Simulation summary

In the lab, C10H10Cl2HgN6O2 (P-1) at ambient pressure shows a volume of 11.54 Å³/atom (298 K, diffraction). C<sub>10</sub>H<sub>10</sub>Cl<sub>2</sub>HgN<sub>6</sub>O<sub>2</sub> [No. 2] (1 GPa) was studied in rVV10, where its volume per atom equals 10.4 Å³ per atom.
Within PET-OMat-S (machine-learned potential), MoTiNb<sub>2</sub> [No. 123] is found to have a bulk modulus of 159 GPa.
Pt5Ni3 [I-4m2] was studied in HSEsol, where its D(E) averaged from about 0.2 eV below to about 0.2 eV above E<sub>F</sub> equals 0.516 states/eV per atom, its spin polarization near E<sub>F</sub> equals -46.44 % and its largest on-site spin moment equals 1.207 Bohr magnetons.
CdPb<sub>4</sub>Se<sub>3</sub>Te<sub>2</sub> [No. 166] was studied in GFN1-xTB (tight binding), where its frequency of the lowest Γ-point optical mode (negative values denote imaginary frequencies) equals 40.13 cm^-1.
Within AM05, PbBi2HfO6 [R3] is found to have a volume per atom of 16.0 Å³ per atom.
Within MS0, Xe [No. 225] (initial space group R-3m) is found to have an E − E<sub>fcc</sub> of 0.00 meV atom⁻¹.
CsTlLi2Br4 [I-42m] was studied in r2SCAN, where its volume per atom equals 33.9 Å³ per atom.
Ni<sub>2</sub>Ti [No. 71] was studied in SevenNet-l3i5 (machine-learned potential) (remark: doubtful: it relaxed to a cell whose proportions differ from the given one's by over 8%), where its volume per atom equals 12.3 Å³ per atom.
Within mBEEF, Ti3Ru5 [P4/mmm] is found to have a D(E) averaged from about 0.2 eV below to about 0.2 eV above E<sub>F</sub> of 0.734 states/eV per atom.
AmOCl [No. 129] (+2.25% strain along the [110] axis, no transverse cell relaxation) was studied in r2SCAN, where its total magnetic moment per atom equals 2.00 μ_B/atom.
ordered Hf<sub>0.5</sub>Ti<sub>2.5</sub>Sn<sub>2</sub> [No. 83] (+1.5% (001) biaxial strain) was studied in r2SCAN, where its volume per atom equals 20.1 Å³ per atom.
C15H7Cl2N4O2 [P21/c] (at 2 GPa) was studied in HSE06+D3(BJ) (remark: doubtful: the cell isn't fully relaxed), where its electron effective mass equals 0.97 mₑ.
Within rVV10, PdSnSe4 [C2/m] (started as C2/m) is found to have an isotropic shear modulus μ (Hill approximation) of 18.06 GPa, a Young's modulus (Voigt–Reuss–Hill average) of 47.85 GPa and a Hill-averaged Poisson ratio of 0.325.
Within HSE06, TaZr2TiN2 [Amm2] is found to have a D(E) averaged from about 0.2 eV below to about 0.2 eV above E<sub>F</sub> of 0.295 states/eV per atom.
AgNiCoSb<sub>4</sub> [No. 12] (+1% (010) biaxial strain) was studied in PET-OMat-S (machine-learned potential), where its E<sub>strained</sub> − E<sub>unstrained</sub> equals 1.390 meV atom⁻¹ and its half-trace of the in-plane stress tensor (compression negative) equals 1.031 GPa.
AgRh<sub>5</sub>P [No. 123] was studied in revTPSS, where its D(E) averaged from about 0.2 eV below to about 0.2 eV above E<sub>F</sub> equals 1.016 states/eV per atom.
Within DD-RSH-CAM, SrB2S4 [I4/m] is found to have a calculated smallest valence-to-conduction band gap at the same k-point of 4.388 eV.
BaTeP<sub>2</sub>O<sub>8</sub> [No. 12] was studied in AM05, where its volume per atom equals 15.2 Å³ per atom.
La3Fe2Co6Ni [R-3m] was studied in r2SCAN, where its calculated band gap equals 0.00 eV.
Cs2TlAs [Amm2] was studied in HSE06, where its calculated band gap equals 0.70 eV.
Measurements on PtSe2 (1T, P-3m1) find a band gap of 0.62 eV (film, bilayer, scanning tunneling spectroscopy). Within rMS-RPBEl, PtSe2 [Pnnm] is found to have a calculated band gap of 0.00 eV.
Experiment gives unstrained YMg (Pm-3m) a shear modulus of 26.8 GPa (Voigt average from measured stiffnesses), a C11 of 53.3 GPa and a C12 of 36.4 GPa. Within HSE06, YMg [No. 221] (keeping the MgLa lattice) is found to have a D(E) averaged from about 0.2 eV below to about 0.2 eV above E<sub>F</sub> of 0.925 states/eV per atom, an average v<sub>F</sub> of 4.205 10⁵ m/s, an isotropic shear modulus μ (Hill approximation) of 21.42 GPa, a Young's modulus (Voigt–Reuss–Hill average) of 50.60 GPa, a stiffness matrix element C11 of 39.90 GPa and a stiffness matrix element C12 of 19.73 GPa.
Within GW (G0W0@PBE), In<sub>3</sub>Mg [No. 221] is found to have a D(E) averaged from about 0.2 eV below to about 0.2 eV above E<sub>F</sub> of 0.405 states/eV per atom.
Within PET-OMat-S (machine-learned potential), AuCo<sub>2</sub>Zr<sub>2</sub> [No. 71] is found to have a formation energy from the elements of -0.39 eV atom⁻¹.